Computed values

Mo (biaxially strained by -0.8% in the (111) plane) was studied in GGA-PBEsol, where its D(E) averaged from about 0.2 eV below to about 0.2 eV above EF equals 0.615 states/eV per atom, its average electron speed at the Fermi level equals 8.123 10⁵ m/s, its Drude plasma energy ħω_p averaged over directions equals 8.944 eV, its intraband plasma frequency ωp (E ∥ ab) equals 8.954 eV, its unscreened plasma frequency along c equals 8.924 eV and its ρ × λ (directional average) equals 5.780 10⁻¹⁶ Ω m². In experiments on Mo (Im-3m), the product of resistivity and mean free path is 6.2 10⁻¹⁶ Ω m² (film, 295 K, by Fuchs' model, Fuchs-Sondheimer fit of resistivity against thickness). In experiments on unstrained Mo (Im-3m), the plasma energy is 5.78 eV (from infrared Drude fit, optical).